First-principles data

Formula  Space group  Case  Theory  Remark  Volume per atom [Å³/atom]  expt.
MgLaYAl  P4/nmm  -  r2SCAN meta-GGA  -  27.5  -
TiNi₄  R-3m  -  HSE06 hybrid DFT  doubtful: the cell isn't fully relaxed  12.4  -
La₂Si₂O₇  C2/m  -  DFT (PBEsol)  -  14.7  La2Si2O7 (P-1): volume 13.17 Å³/atom (diffraction)
CaMn2P2  I4/mmm  +0.5% biaxial strain in the (001) plane  MACE-MPA-0 (machine-learned potential)  -  14.9  -
perovskite CdSnO₃  -  -  MACE-MPA-0 (machine-learned potential)  -  12.5  -
AuAlTiSe₄  I-4  -  SevenNet-l3i5+D3(BJ) (machine-learned potential)  -  24.2  -
SrCaMg4O6  C2/m  -  DFT (PBEsol)  -  11.8  -
ST12 Ge  -  -  SevenNet-0 (machine-learned potential)  -  21.5  volume 20.45 Å³/atom (diffraction)